Calculated properties

DFT-PBE predicts that ScYN2 in P4/nmm, #129 has a formation energy from the elements of -1.77 eV/atom.
PBE+D3(BJ) gives a 2D form of ordered SnS0.75Se1.25 in Pm, #6 (1L) a formation energy from the elements of -0.35 eV/atom.
DFT-r2SCAN gives TiSiN2O in Cc, #9 (remark: doubtful: it includes the strain energy of another functional's geometry) a formation energy from the elements of -1.89 eV/atom.
DFT-PBEsol gives MoNb2TaAs8 in Cm, #8 a formation energy from the elements of -0.50 eV/atom.
PET-MAD-S 1.6+D3(BJ) (machine-learned potential) predicts that ordered Bi2S0.5Se1.5Te in C2/m, #12 has a formation energy from the elements of -0.42 eV/atom.
DFT-PBEsol gives SnRbCsIBr5 in Imm2, #44 a formation energy from the elements of -1.35 eV/atom.
DFT (LDA) gives Mo3ReS4Se4 in Pm a formation energy from the elements of -0.79 eV/atom.
PBE+D3 predicts that ordered Cs0.5K0.5F in P4/mmm, #123 has a formation energy from the elements of -2.89 eV/atom.
In the lab, HfO2 (P21/c) shows a formation enthalpy of -1145 kJ/mol (298 K, Barin thermochemical tables). DFT (LDA) predicts that baddeleyite-type HfO2 has a formation energy from the elements of -4.03 eV/atom.
DFT-PBEsol gives Si5Ge3Sn2 in R3m a formation energy from the elements of 0.09 eV/atom.
DFT-PBE gives ZnHgCdS3 in P3m1, #156 a formation energy from the elements of -0.49 eV/atom.
r2SCAN+rVV10 predicts that a 2D form of GeBi2Se4 in R3m, #160 (1L) has a formation energy from the elements of -0.29 eV/atom.
DFT-r2SCAN predicts that ordered PbGeS0.5Se0.5Te in Pmm2, #25 (remark: doubtful: it includes the strain energy of another functional's geometry) has a formation energy from the elements of -0.28 eV/atom.
PET-MAD-S 1.6 (machine-learned potential) gives milotaite (PdSbSe) a formation energy from the elements of -0.44 eV/atom.
DFT-PBE gives ordered AlP0.2As0.8 in Imm2, #44 a formation energy from the elements of -0.51 eV/atom.
PBEsol+D3 gives In3PAsSb in Cm (remark: doubtful: it includes the strain energy of another functional's geometry) a formation energy from the elements of -0.15 eV/atom.
PBE+D3(BJ) gives ordered Mg0.5Cd0.25Hg0.25I2 in Pm, #6 a formation energy from the elements of -1.01 eV/atom.
MACE-MPA-0 (machine-learned potential) gives ordered NbWSe3.5Te0.5 in Cm, #8 (remark: doubtful: it includes the strain energy of another functional's geometry) a formation energy from the elements of -0.63 eV/atom.
DFT-PBE predicts that ZnGeN2 in R3m (remark: doubtful: it includes the strain energy of another functional's geometry) has a formation energy from the elements of 0.03 eV/atom.
rev-vdW-DF2 gives Hf3SSe5 in Cm, #8 (remark: doubtful: it includes the strain energy of another functional's geometry) a formation energy from the elements of -1.48 eV/atom.
DFT (LDA) gives CuCoFe2 in Pmmm, #47 a formation energy from the elements of 0.11 eV/atom.
PET-OMat-S (machine-learned potential) gives YCI in C2/m, #12 (remark: doubtful: it includes the strain energy of another functional's geometry) a formation energy from the elements of -0.98 eV/atom.
DFT-PBE gives ordered Mg0.5Zn0.5Al2O4 in F-43m, #216 (remark: doubtful: it includes the strain energy of another functional's geometry) a formation energy from the elements of -2.78 eV/atom.
DFT-PBEsol gives TiGeSi in Fdd2 a formation energy from the elements of -0.57 eV/atom.
PET-OMAD-S (machine-learned potential) predicts that half-Heusler PtMgSb has a formation energy from the elements of -0.69 eV/atom.
Experiment gives Al3Ta (I4/mmm) a formation enthalpy of -0.283 eV/atom (298 K). RPBE gives D022 Al3Ta (remark: doubtful: it includes the strain energy of another functional's geometry) a formation energy from the elements of -0.31 eV/atom.
PBE+D3(BJ) gives a sheet of MoReS2Se2 in Cm (1 layer) a formation energy from the elements of -0.44 eV/atom.
DFT-PBE predicts that LiCu2Sn in P63/mmc has a formation energy from the elements of -0.15 eV/atom.
WC predicts that Ti2CN in R-3m (remark: doubtful: it includes the strain energy of another functional's geometry) has a formation energy from the elements of -1.61 eV/atom.
DFT-PBEsol predicts that Mg2HfTiO6 in P4/mmm has a formation energy from the elements of -2.65 eV/atom.
MACE-MPA-0 (machine-learned potential) predicts that Cu2MnNiAs2 in P21/m has a formation energy from the elements of -0.06 eV/atom.
DFT (LDA) gives a 2D form of GeBiSbTe4 in R3m, #160 (1L) (remark: doubtful: it includes the strain energy of another functional's geometry) a formation energy from the elements of -0.10 eV/atom.